| Compound | Symmetry | System | Method | Theoretical band gap [eV] | measured |
|---|---|---|---|---|---|
| GaAs | - | (1 1 0) slab, film 14.3 angstroms in thickness | HSE06@PBE | 1.37 | bulk GaAs (sphalerite, F-43m): band gap 1.43 eV (at Γ) |
| marcasite-type OsP2 | Pnnm | - | GGA-PBE | 0.81 | optical gap 1.2 eV (ceramic, 298 K, approximate, sintered sample, diffuse reflectance) |
| monoclinic GeSi2C2Sn | Cm | (0 1 0) slab, film 3.5 angstroms in thickness | GGA-PBE | 1.30 | - |
| RbCuTe | P4/nmm | - | HSEsol | 1.43 | - |
| cubic BaTiO3 | Pm-3m | - | HSEsol | 3.14 | band gap 3.41 eV (thermal gap from high-temperature equilibrium conductivity (above 600 C), conductivity minimum vs PO2) |
| monoclinic Y2Al3As2 | C2/m | (0 0 1) slab, film 7.0 angstroms in thickness | DFT-LDA | 0.00 | - |
| InAl3As4 | Cm | (010) surface, 6.1 Å film | HSE06@PBE | 0.92 | - |
| rhombohedral CuInSSe | R3m | (11-20) slab, film 6.0 angstroms in thickness | GGA-PBE | 0.32 | bulk CuInSSe (alloy, I-42d): band gap 1.2 eV |
| zircon-type LuVO4 | - | (1 1 0) slab, film 7.5 angstroms in thickness | r²SCAN | 3.02 | bulk LuVO4 (I41/amd): band gap 3.8 eV (single crystal) |
| antifluorite Na2Te | - | - | DFT-LDA | 2.07 | - |
| byströmite (MgSb2O6) | - | (1 0 0) slab, film 7.1 angstroms in thickness | PBE0@PBE | 4.26 | bulk MgSb2O6 (P42/mnm): optical gap 4.3 eV (powder, optical) |
| cubic Li4MgHg3 | Im-3m | - | GGA-PBEsol | 0.00 | - |